Computed values

YLiS2O8 (Amm2) by DFT (LDA) => unit-cell edge length a 6.554 Å, unit cell dimension b 6.709 Å, c 6.107 Å, crystal density 3.561 g/cc, ⟨dNN⟩ 1.590 Å, minimum distance from O to its nearest neighbors 1.450 Å
SrHfMo2P6 (Pma2) by PET-OMAD-S (machine-learned potential) (remark: without LO-TO splitting) => highest Γ-point phonon frequency 435 cm-1
PdPt3Te4 (Cm, #8), (010) in-plane biaxial strain of -1% by DFT (LDA) => volume per atom 21.9 Å³/atom
Cd2AsCl (P-6m2, #187) by PET-OMat-S (machine-learned potential) => volume per atom 25.1 Å³/atom
As2S3 (P-1), -2.25% uniaxial strain along [100] by PBE+D3(BJ) => unit-cell edge length a 5.679 Å, unit cell dimension b 8.705 Å, c 10.04 Å, crystal density 3.473 g/cc, ⟨dNN⟩ 2.280 Å, minimum distance from S to its nearest neighbors 2.270 Å; vs lab value: As2S3 (P-1): a = 5.758, b = 8.717, c = 10.268 Å (single crystal, single-crystal X-ray diffraction, on the paper's own axes); unstrained As2S3 (monoclinic, P21/c): density 3.43 g/cm³
CaLaAlO4 (I4mm, #107) by DFT-r2SCAN => volume per atom 12.1 Å³/atom
Ba2SnTiO6 (Amm2, #38), [001] axis strained uniaxially by +1.5% by DFT-r2SCAN => volume per atom 13.8 Å³/atom
4H-zinc monoselenide, (0001) in-plane biaxial strain of +1.2% by SevenNet-0 (machine-learned potential) => energy relative to the unstrained structure 2.308 meV/atom, mean in-plane stress (negative in compression) 1.279 GPa
lanthanum sesquioxide (La2O3) (P6/mmm, #191), initialized in the P321 phase by DFT-PBEsol => structural energy difference relative to the P-3m1 form 248.7 meV/atom
Mn2Co2N (Cmmm, #65), [100] axis strained uniaxially by +0.5% by DFT-PBE => longest center-to-vertex distance in the N coordination polyhedron 1.966 Å, average lateral strain -0.178 %
Mg3Zn2O5 (R-3m), -3% uniaxial strain along [1-100], other dimensions held by DFT-PBEsol => calculated electronic band gap 2.46 eV
PbSi5C6 (P3m1, #156) by GFN1-xTB (tight binding) => lowest optical phonon frequency at Γ (imaginary shown as negative) 69.94 cm-1
Mg2ZnO3 (P-3m1), +2% uniaxial strain along [0001] by mBJ => mh* (harmonic average over directions) 1.371 m_e
HfTi5N6 (C2/m, #12), [100] axis strained uniaxially by -0.8% by DFT-PBEsol => DOS within ~0.4 eV of EF 0.395 states/eV per atom, energy relative to the unstrained structure 0.947 meV/atom, uniaxial stress (tension positive) -3.744 GPa
AlN (P63/mmc), started as NiAs type by GW (G₀W₀@PBE) => calculated minimum direct band gap 6.539 eV; vs lab value: AlN (F-43m): smallest direct gap 5.93 eV (film, spectroscopic ellipsometry)
Li2Ni2CS (P4mm) by MACE-MPA-0 (machine-learned potential) (remark: without LO-TO splitting) => highest Γ-point phonon frequency 551 cm-1
Pb2ZrNbO6 (P4/mmm, #123), [110] axis strained uniaxially by +3% by SevenNet-l3i5 (machine-learned potential) => volume per atom 14.6 Å³/atom
NbPF (P-6m2, #187) by rev-vdW-DF2 => DOS within ~0.2 eV of EF 0.423 states/eV per atom
diarsenic triselenide (As2Se3), 2D sheet by DFT-PBEsol => VBM depth below vacuum 5.14 eV
TlMnO2F2 (C2/c, #15) by PBE+U => net magnetization 0.67 Bohr magnetons per atom
MgGe2SnTe5 (P3m1, #156) by DFT (LDA) => volume per atom 26.6 Å³/atom
Zr2NTe (Pmm2, #25) by DFT (LDA) => DOS within ~0.2 eV of EF 0.569 states/eV per atom
HgVSe2S, 2D sheet, keeping the HgPSe2S lattice by DFT-PBEsol => VBM depth below vacuum 5.29 eV
ilmenite zinc tin trioxide by DFT-PBEsol => volume per atom 11.4 Å³/atom